Within r2SCAN meta-GGA, ZrCuSiAs (space group P4/nmm) (under +2% of biaxial strain in the (001) plane (on the ordered crystal's own axes)) is found to have a density of electronic states g(E) within roughly 0.4 eV on either side of the Fermi level of 0.175 states/eV per atom. Within DFT (PBE), a Zn_Si center (next to 2 Si, 2 Ti and 3 Zr) in Zr2TiPtSi4 (space group Pm) (25% Zn) is found to have a density of electronic states g(E) within roughly 0.4 eV on either side of the Fermi level of 0.473 states/eV per atom. Within DFT (PBEsol), IrPtNi2Si4 (space group Pm) (under -1% of biaxial strain in the (100) plane (on the ordered crystal's own axes)) is found to have a density of electronic states g(E) within roughly 0.4 eV on either side of the Fermi level of 0.268 states/eV per atom. A C_i⁰ center in Pd3Cu (space group I4/mmm) (32-atom cell) was studied in DFT-LDA (remark: doubtful), where its density of electronic states g(E) within roughly 0.4 eV on either side of the Fermi level equals 0.856 states/eV per atom. Within DFT (PBE), a V_N⁰ center in rock-salt hafnium nitride (space group Fm-3m) (32-atom cell) is found to have a density of electronic states g(E) within roughly 0.4 eV on either side of the Fermi level of 0.320 states/eV per atom. Within DFT (PBEsol), In substituting for Zn (site 3 of 3) in LaYPd5Zn5 (space group P3m1) (1 in 15) is found to have a density of electronic states g(E) within roughly 0.4 eV on either side of the Fermi level of 0.430 states/eV per atom. PbSiGe2 (space group P1) was studied in DFT (PBE) (remark: doubtful: it relaxed to a cell whose proportions differ from the given one's by over 8%), where its density of electronic states g(E) within roughly 0.4 eV on either side of the Fermi level equals 0.137 states/eV per atom. Within PW91, VMoWNbO8 (space group Pmmm) (remark: doubtful) is found to have a density of electronic states g(E) within roughly 0.4 eV on either side of the Fermi level of 0.570 states/eV per atom. Within DFT (PBE), a S_P center in Cu3Zn3P4 (space group P-43m) (12.5% S) is found to have a density of electronic states g(E) within roughly 0.4 eV on either side of the Fermi level of 0.367 states/eV per atom. A Nb_Ta center in BaTaO3 (space group Pm-3m) (25% Nb) was studied in DFT (PBEsol), where its density of electronic states g(E) within roughly 0.4 eV on either side of the Fermi level equals 0.238 states/eV per atom. Within r²SCAN+D3(BJ), an As_Nb⁰ center (site 2 of 3) in ordered NbAs0.25P0.75 (space group C2) (32-atom cell) is found to have a density of electronic states g(E) within roughly 0.4 eV on either side of the Fermi level of 0.344 states/eV per atom. Ta2O2F3 (space group C2/c) was studied in DFT (PBE) (remark: doubtful), where its density of electronic states g(E) within roughly 0.4 eV on either side of the Fermi level equals 0.380 states/eV per atom. Within DFT (PBE), a Ga_Al center (next to 6 Al and 6 Ta) in Ta2HfAlC2 (space group P-6m2) (1 in 6) is found to have a density of electronic states g(E) within roughly 0.4 eV on either side of the Fermi level of 0.355 states/eV per atom. Within optB88-vdW, a Sb_S center (site 2 of 4) in Mo3ReS8 (space group Imm2) (6.25% Sb) (remark: doubtful) is found to have a density of electronic states g(E) within roughly 0.4 eV on either side of the Fermi level of 0.160 states/eV per atom. Within DFT (PBEsol), Hf2ZrN2 (space group P2/m) is found to have a density of electronic states g(E) within roughly 0.4 eV on either side of the Fermi level of 0.432 states/eV per atom. A Sb_V center in MnB2VO6 (space group R-3) (1 in 4) was studied in DFT (PBE) (remark: doubtful), where its density of electronic states g(E) within roughly 0.4 eV on either side of the Fermi level equals 0.275 states/eV per atom and its spin polarization around the Fermi energy equals 99.59 %. BaMn2P2 (space group I4/mmm) was studied in DFT (PBEsol), where its density of electronic states g(E) within roughly 0.4 eV on either side of the Fermi level equals 0.716 states/eV per atom, its spin polarization around the Fermi energy equals -34.79 % and its largest local magnetic moment (spin contribution) equals 1.363 Bohr magnetons. When BaMn2P2 (ThCr2Si2-type tetragonal, I4/mmm) is measured, the ordered moment is 4.2 μB (powder, for Mn, neutron diffraction). Within DFT-LDA, ordered Hf0.25Zr0.5Ti0.25Si (space group Pm) is found to have a density of electronic states g(E) within roughly 0.4 eV on either side of the Fermi level of 0.348 states/eV per atom. Cd3Ag3In2 (space group Fmmm) was studied in DFT (PBE), where its density of electronic states g(E) within roughly 0.4 eV on either side of the Fermi level equals 0.344 states/eV per atom and its energy of mixing ΔE_mix (reference states: Ag3In and Cd3In, both in space group Pm-3m) equals 15.46 meV/atom. Within vdW-DF-cx, Ta2NbW3C5 (space group P1) is found to have a density of electronic states g(E) within roughly 0.4 eV on either side of the Fermi level of 0.390 states/eV per atom. Within r2SCAN meta-GGA, SrPb (space group P21/m) is found to have a density of electronic states g(E) within roughly 0.4 eV on either side of the Fermi level of 0.395 states/eV per atom. A V_Sn⁰ center in SnBi (space group Imm2) (under +2.4% of biaxial strain in the (100) plane, 32-atom cell) was studied in DFT (PBE), where its density of electronic states g(E) within roughly 0.4 eV on either side of the Fermi level equals 0.534 states/eV per atom. Within rev-vdW-DF2, a Sb_Se center (next to 1 Pt and 2 Sn) in SnPtSe4 (space group P2/m) (1 in 16) is found to have a density of electronic states g(E) within roughly 0.4 eV on either side of the Fermi level of 0.263 states/eV per atom. Within MS2, CaCu5 (space group P6/mmm) is found to have a density of electronic states g(E) within roughly 0.4 eV on either side of the Fermi level of 0.387 states/eV per atom. A Ge_As center in AuCu2AsS4 (space group P-42m) (1 in 4) was studied in RPBE (remark: doubtful), where its density of electronic states g(E) within roughly 0.4 eV on either side of the Fermi level equals 0.428 states/eV per atom. Within WC, TaSi3C4 (space group P3m1) is found to have a density of electronic states g(E) within roughly 0.4 eV on either side of the Fermi level of 0.158 states/eV per atom. Within r2SCAN meta-GGA, a B_N center (site 2 of 4) in Nb3V2CN4 (space group Amm2) (25% B) is found to have a density of electronic states g(E) within roughly 0.4 eV on either side of the Fermi level of 0.512 states/eV per atom. Hg substituting for Au (next to 12 Cu) in PdAu2Cu5 (space group P4/mmm) (25% Hg) was studied in vdW-DF-cx, where its density of electronic states g(E) within roughly 0.4 eV on either side of the Fermi level equals 0.264 states/eV per atom. Within DFT-LDA, Hf3CN2 (space group P-3m1) (under +0.8% of biaxial strain in the (0001) plane ({111} on the underlying cubic axes)) is found to have a density of electronic states g(E) within roughly 0.4 eV on either side of the Fermi level of 0.272 states/eV per atom. Within DFT (PBEsol), famatinite-type Cu3AsSe4 is found to have a density of electronic states g(E) within roughly 0.4 eV on either side of the Fermi level of 0.477 states/eV per atom. Within r2SCAN meta-GGA, MnNi3Al4 (space group P4/mmm) is found to have a density of electronic states g(E) within roughly 0.4 eV on either side of the Fermi level of 0.438 states/eV per atom, a spin polarization around the Fermi energy of -3.17 % and a largest local magnetic moment (spin contribution) of 3.099 Bohr magnetons. Ti3Nb3Al2C4 (space group P-3m1) was studied in DFT (PBE), where its density of electronic states g(E) within roughly 0.4 eV on either side of the Fermi level equals 0.316 states/eV per atom.